First-principles data

With PET-OMat-S (machine-learned potential), we obtain for AlAs (#136) an atomic volume of 24.7 Å³ per atom. Measurements on AlAs (F-43m) find a volume of 22.67 Å³/atom (diffraction).

Calculations on BSe (#166) (ε$_{biax}$ = -2% in the (0001) plane) with MACE-MPA-0+D3(BJ) (machine-learned potential) (remark: doubtful: it relaxed to a cell whose proportions differ from the given one's by over 8%) yield a ΔE vs. the undeformed cell of 10.81 meV per atom and a ⟨σ$_{∥}$⟩ (tension positive) of -4.963 GPa.

Calculations on CaYIr3Rh (R3m) with DFT-LDA (remark: doubtful: it includes the strain energy of another functional's geometry) yield a formation energy of -0.63 eV per atom.

Calculations on Zn$_{2}$AgAu$_{2}$Sr (#164) with GGA-PBEsol (remark: without LO-TO splitting) yield a highest Γ-point phonon frequency of 177 cm^-1.

Calculations on CaCsSb (#129) with PET-OMat-S+D3(BJ) (machine-learned potential) yield a formation energy of -0.83 eV per atom.

With rVV10, we obtain for PdNiCo$_{4}$Fe$_{6}$ (#12) (remark: doubtful: it includes the strain energy of another functional's geometry) a formation energy of 0.06 eV per atom.

Calculations on Al$_{2}$AgSc$_{3}$ (#123) with r2SCAN+rVV10 yield a formation energy of -0.42 eV per atom.

With GGA-PBEsol, we obtain for Mg$_{4}$SSe$_{2}$Te (#160) a lowest optical phonon frequency at Γ (imaginary shown as negative) of 31.60 cm^-1, a mean clamped-ion dielectric constant of 4.924 and a long-wavelength index of refraction (isotropic average) of 2.219.